{"formula": "Y3Sc2InN6", "sg": "P2/m", "case": "+1.5% uniaxial strain along [100]", "xc": "PBE", "atomic volume [A^3/atom]": 13.6}
{"formula": "LiZrNbAg", "sg": "Pmm2", "case": "(100) biaxial strain, ε = -1%", "xc": "PBE", "atomic volume [A^3/atom]": 18.0}
{"formula": "SnAu3", "sg": "I4/mmm", "xc": "PBEsol", "atomic volume [A^3/atom]": 18.5}
{"formula": "CrMnO4", "sg": "P21/m", "case": "-0.8% axial strain in the [001] direction", "xc": "PBEsol", "atomic volume [A^3/atom]": 10.1, "measured": "unstrained CrMnO4 (Cmcm): volume 12.84 Å³/atom (298 K, diffraction)"}
{"formula": "beta-Zr", "sg": "Im-3m", "xc": "EAM (force field)", "atomic volume [A^3/atom]": 22.9, "measured": "volume 23.72 Å³/atom (diffraction)"}
{"formula": "Si2GeSn", "sg": "P3m1", "case": "+1.6% axial strain in the [11-20] direction", "xc": "PET-MAD-S 1.6 (machine-learned potential)", "atomic volume [A^3/atom]": 24.5}
{"formula": "LuTaP2Cl2", "sg": "R-3m", "case": "external pressure of 6 GPa", "xc": "PBEsol", "atomic volume [A^3/atom]": 17.7}
{"formula": "NbTiO4", "sg": "P4/mmm", "case": "+0.8% uniaxial strain along [001]", "xc": "MACE-MPA-0 (machine-learned potential)", "atomic volume [A^3/atom]": 10.3}
{"formula": "Mg4S2SeTe", "sg": "P3m1", "xc": "MACE-MPA-0 (machine-learned potential)", "atomic volume [A^3/atom]": 26.9}
{"formula": "Fe2AlF9", "sg": "P-3m1", "xc": "PBE+U", "atomic volume [A^3/atom]": 13.8}
{"formula": "SnSi4Ge5", "sg": "Imm2", "xc": "PBE", "atomic volume [A^3/atom]": 23.3}
{"formula": "hcp Re", "sg": "P63/mmc", "xc": "r2SCAN", "atomic volume [A^3/atom]": 14.7, "measured": "volume 14.71 Å³/atom (diffraction)"}
{"formula": "Sc5YN6", "sg": "C2/m", "xc": "PBEsol", "atomic volume [A^3/atom]": 11.7}
{"formula": "beta-GaS", "sg": "P63/mmc", "xc": "PET-OMAD-S+D3(BJ) (machine-learned potential)", "atomic volume [A^3/atom]": 20.2, "measured": "volume 21.57 Å³/atom (diffraction)"}
{"formula": "Ga2InSbAs2", "sg": "P3m1", "xc": "PBEsol", "atomic volume [A^3/atom]": 26.5}
{"formula": "Pb2SSe", "sg": "P4/mmm", "case": "external pressure of 4 GPa", "xc": "PBE", "atomic volume [A^3/atom]": 26.7}
{"formula": "Co5Cu", "sg": "P-62m", "xc": "PET-OMat-S (machine-learned potential)", "atomic volume [A^3/atom]": 11.0}
{"formula": "Ga5P2As3", "sg": "Cm", "xc": "PBEsol", "atomic volume [A^3/atom]": 21.6}
{"formula": "CrF2", "sg": "P21/c", "case": "+0.75% uniaxial strain along [100]", "xc": "SevenNet-0+D3(BJ) (machine-learned potential)", "remark": "doubtful: it relaxed to a cell whose proportions differ from the given one's by over 8%", "atomic volume [A^3/atom]": 13.0, "measured": "unstrained CrF2 (P21/c): volume 12.96 Å³/atom (diffraction)"}
{"formula": "Cd2SSe", "sg": "P3m1", "xc": "LDA", "atomic volume [A^3/atom]": 25.9}
{"formula": "epsilon-Ti2N", "sg": "P42/mnm", "xc": "PET-OMAD-S (machine-learned potential)", "atomic volume [A^3/atom]": 12.0, "measured": "volume 12.37 Å³/atom (diffraction)"}
{"formula": "LuGdIn2", "sg": "Fm-3m", "xc": "PBE", "atomic volume [A^3/atom]": 26.5}
{"formula": "CsCl-type MgRh", "sg": "Pm-3m", "xc": "PBEsol", "atomic volume [A^3/atom]": 14.7, "measured": "volume 14.88 Å³/atom (diffraction)"}
{"formula": "Cu4In3GaO8", "sg": "P2/m", "case": "external pressure of 6 GPa", "xc": "PBEsol", "atomic volume [A^3/atom]": 12.4}